L10 MnGa (P4/mmm), +1% uniaxial strain parallel to [110]; PET-OMat-S (machine-learned potential) (remark: not the ground state; doubtful: it relaxed to a cell whose proportions differ from the given one's by over 8%); total energy per atom referenced to zero strain: 0.457 meV atom⁻¹; uniaxial tensile stress (negative in compression): 1.134 GPa
tetragonal BaIrPb (P4/nmm); PBEsol+SOC; DOS within ~0.2 eV of EF: 0.810 states/eV per atom
orthorhombic CsAuHgS2 (Cmme); WC; cell volume per atom: 26.3 Å^3/atom
tetragonal LiNaSO4 (I-4); MACE-MPA-0 (machine-learned potential); G_VRH: 13.59 GPa; Hill Young's modulus EH: 36.34 GPa; elastic modulus C11: 58.14 GPa; elastic modulus C12: 27.42 GPa; elastic modulus C13: 29.28 GPa; elastic modulus C33: 47.29 GPa
trigonal ZnS (zinc sulfide) (P3m1); DFT (r2SCAN); cell volume per atom: 19.6 Å^3/atom; vs measured: ZnS (16-layer polytype, P63mc): volume = 19.78 Å³/atom (diffraction)
orthorhombic GeSi5 (C222), +3% isotropic strain within the (001) plane; PBE0; theoretical direct band gap: 1.398 eV
orthorhombic Al2PAs (Pmn2_1), +2.4% uniaxial strain parallel to [010]; DFT (PBEsol); static dielectric constant: 11.3
rhombohedral In2Al5P6As (R3m), under biaxial strain of +1.5% in the (11-20) plane, other dimensions fixed; DFT (PBEsol); directional harmonic mean hole mass ⟨1/mh*⟩⁻¹: 0.307 m0; total energy per atom referenced to zero strain: 5.595 meV atom⁻¹; mean in-plane stress σ∥ (positive = tensile): 2.651 GPa
tetragonal CSe2 (carbon diselenide) (P4_2/mnm); r2SCAN+rVV10; formation energy: 0.70 eV atom⁻¹
hexagonal UAuGa (P6_3/mmc); PBEsol+D3(BJ)-ATM; DOS within ~0.2 eV of EF: 1.307 states/eV per atom; degree of spin polarisation around EF: 48.10 %; maximum spin magnetic moment on a single atom: 2.070 Bohr magnetons
Zr3S2Te2Se2 (P1), P1 order with 53% unlike pairs; HSE06+D3(BJ) (remark: doubtful: it includes the strain energy of another functional's geometry); formation energy: -1.44 eV atom⁻¹
PtNbMoS6 (P3m1); r2SCAN+rVV10; DOS within ~0.2 eV of EF: 0.349 states/eV per atom